DFT results

When Cd3S2Te (P3m1) is calculated with GGA-PBEsol, the cell parameter a is 4.271 Å, the c-axis length is 10.53 Å, the density is 5.282 g/cm3 and the mean distance to the closest neighbouring atom is 2.568 Å.

We ran GGA-PBE on ordered W$_{0.5}$Mo$_{0.5}$GeSi (Amm2) and found that its cell parameter a is 4.642 Å, its unit cell dimension b is 4.647 Å, its c-axis length is 8.075 Å, its density is 9.177 g/cm3, its mean distance to the closest neighbouring atom is 2.648 Å and its minimum first-shell coordination distance d$_{min}$ of Mo is 2.651 Å.

When Li2EuNdSi3 (Cmcm) is calculated with PBE+U, the cell parameter a is 4.436 Å, the unit cell dimension b is 18.76 Å and the c-axis length is 6.953 Å.

When CuMnO2 (C2/m) is measured, a = 5.592, b = 2.883, c = 5.892 Å (on the paper's own axes) and the density is 5.3 g/cm³ (crednerite). When crednerite (CuMnO$_{2}$) is calculated with GGA-PBEsol (remark: not the ground state), the cell parameter a is 5.535 Å, the unit cell dimension b is 2.879 Å, the c-axis length is 5.847 Å, the density is 5.520 g/cm3, the mean distance to the closest neighbouring atom is 1.849 Å and the β (conventional cell) is 103.6 deg.

We ran PBE+D3(BJ) on NbSSe (R3m) and found that its cell parameter a is 3.360 Å, its c-axis length is 18.12 Å, its density is 5.736 g/cm3, its mean distance to the closest neighbouring atom is 2.506 Å, its minimum first-shell coordination distance d$_{min}$ of S is 2.456 Å and its maximum first-shell S–neighbour separation r$_{max}$ is 2.456 Å.

We ran GGA-PBE on ordered In$_{0.6}$Al$_{0.4}$As$_{0.4}$Sb$_{0.6}$ (Imm2) ((001) biaxial strain, ε = -2.25%) and found that its cell parameter a is 4.343 Å, its unit cell dimension b is 4.346 Å, its c-axis length is 32.03 Å, its density is 5.019 g/cm3, its mean distance to the closest neighbouring atom is 2.660 Å and its minimum first-shell coordination distance d$_{min}$ of As is 2.536 Å.

As measured, unstrained ZnS (6H, P63mc) has a = 3.82, c = 18.72 Å and a density of 4.099 g/cm³. We ran GGA-PBEsol on 6H-ZnS ((0001) biaxial strain, ε = +1.6%) and found that its cell parameter a is 3.848 Å, its c-axis length is 18.39 Å, its density is 4.116 g/cm3, its mean distance to the closest neighbouring atom is 2.327 Å, its minimum first-shell coordination distance d$_{min}$ of Zn is 2.325 Å and its maximum first-shell Zn–neighbour separation r$_{max}$ is 2.343 Å.

When Ta$_{4}$Nb$_{3}$C$_{7}$ (R3m) ((0001) biaxial strain, ε = +1%) is calculated with GGA-PBEsol, the cell parameter a is 3.175 Å, the c-axis length is 53.51 Å, the density is 11.59 g/cm3, the mean distance to the closest neighbouring atom is 2.227 Å, the minimum first-shell coordination distance d$_{min}$ of Ta is 2.221 Å and the maximum first-shell Ta–neighbour separation r$_{max}$ is 2.235 Å.

We ran r2SCAN meta-GGA on Co$_{2}$Ni (Cm) (+2% [001] uniaxial strain) and found that its cell parameter a is 9.063 Å, its unit cell dimension b is 2.445 Å, its c-axis length is 6.004 Å, its density is 9.136 g/cm3, its mean distance to the closest neighbouring atom is 2.436 Å and its minimum first-shell coordination distance d$_{min}$ of Co is 2.428 Å.

When TaPtS$_{4}$ (P2/m) is calculated with r2SCAN+D3(BJ), the cell parameter a is 5.663 Å, the unit cell dimension b is 3.509 Å, the c-axis length is 5.999 Å, the density is 7.025 g/cm3, the mean distance to the closest neighbouring atom is 2.422 Å and the β (conventional cell) is 90.29 deg.

We ran GGA-PBEsol on SrTiNi$_{2}$Sb$_{2}$ (R3m) and found that its cell parameter a is 4.256 Å, its c-axis length is 23.76 Å, its density is 6.634 g/cm3 and its mean distance to the closest neighbouring atom is 2.526 Å.

We ran GGA-PBEsol on Ni$_{2}$InBi (P4mm) (at 12 gigapascals) and found that its cell parameter a is 3.471 Å, its c-axis length is 5.247 Å, its density is 11.59 g/cm3, its mean distance to the closest neighbouring atom is 2.480 Å, its minimum first-shell coordination distance d$_{min}$ of Bi is 2.513 Å and its maximum first-shell Bi–neighbour separation r$_{max}$ is 2.734 Å.

When TiWAl (Fmm2) (-1.6% [010] uniaxial strain) is calculated with GGA-PBEsol, the cell parameter a is 4.620 Å, the unit cell dimension b is 13.74 Å, the c-axis length is 8.804 Å, the density is 9.223 g/cm3, the mean distance to the closest neighbouring atom is 2.662 Å and the minimum first-shell coordination distance d$_{min}$ of Ti is 2.672 Å.

When K$_{2}$HfMoS$_{6}$ (P4/mmm) (at 6 gigapascals) is calculated with r2SCAN meta-GGA, the cell parameter a is 4.770 Å, the c-axis length is 9.489 Å, the density is 4.192 g/cm3, the mean distance to the closest neighbouring atom is 2.550 Å and the ⟨d$_{NN}$⟩ (Hf site, 6-fold coordination) is 2.407 Å.

We ran GGA-PBEsol on LaSiGeTaO$_{8}$ (I$\bar{4}$m2) and found that its cell parameter a is 6.951 Å, its c-axis length is 6.132 Å, its density is 6.148 g/cm3, its mean distance to the closest neighbouring atom is 1.801 Å, its minimum first-shell coordination distance d$_{min}$ of O is 1.672 Å and its maximum first-shell O–neighbour separation r$_{max}$ is 1.767 Å.

When TaAl (R-3m) is calculated with GGA-PBE, the cell parameter a is 2.922 Å, the c-axis length is 14.08 Å, the density is 9.950 g/cm3, the mean distance to the closest neighbouring atom is 2.890 Å and the shortest Al nearest-neighbor distance is 2.890 Å.